Benchmark for LaFe2P2 (I4/mmm)

Lattice constant c
- calculated, DFT-PBEsol: 10.67 Å
- calculated, DFT-PBE: 10.92 Å
- experiment: 11.006 Å (295 K)

Band gap
- calculated, r2SCAN+rVV10: 0.00 eV
- calculated, WC: 0.00 eV
- calculated, RPBE: 0.00 eV
- calculated, PW91: 0.00 eV
- calculated, DFT-PBEsol: 0.00 eV
- calculated, DFT (LDA): 0.00 eV
- calculated, DFT-r2SCAN: 0.00 eV
- calculated, revPBE: 0.00 eV
- calculated, DFT-PBE: 0.00 eV
- experiment: 0 eV (a metal, no gap)

Lattice constant a
- calculated, DFT-PBEsol: 3.785 Å
- calculated, DFT-PBE: 3.817 Å
- experiment: 3.838 Å (295 K)